First-principles data

rVV10 predicts that rhombohedral AlCu in R3̄m has a V/N of 13.8 Å3/atom. Experiment gives AlCu (C2/m) a volume of 14.03 Å³/atom (diffraction).